Benchmark for cubic Laves phase SrPd2

Volume: calculated: LDA 18.95 Å³/atom; MS-PBEl 20.37 Å³/atom; PET-OMat-S (machine-learned potential) 20.82 Å³/atom; PET-OMAD-S (machine-learned potential) 19.59 Å³/atom; revPBE 21.42 Å³/atom; RPBE 21.5 Å³/atom; revTPSS 19.86 Å³/atom; r2SCAN 20.21 Å³/atom; PBEsol 19.6 Å³/atom; optB86b-vdW 20.07 Å³/atom; r2SCAN+rVV10 20.01 Å³/atom; SevenNet-l3i5 (machine-learned potential) 20.91 Å³/atom; PET-MAD-S 1.6 (machine-learned potential) 20.21 Å³/atom; PBE 20.79 Å³/atom | expt.: 19.77 Å³/atom (diffraction); 19.97 Å³/atom (diffraction)
Density: calculated: PBEsol 8.472 g/cm³; PBE 7.989 g/cm³; r2SCAN 8.23 g/cm³ | expt.: 8.474 g/cm³ (Cu2Mg type (C15))
Lattice constant a: calculated: PBE 7.933 Å; PBEsol 7.781 Å; r2SCAN 7.868 Å | expt.: 7.81 Å (MgCu2 type); 7.8 Å (Cu2Mg type (C15), X-ray diffraction)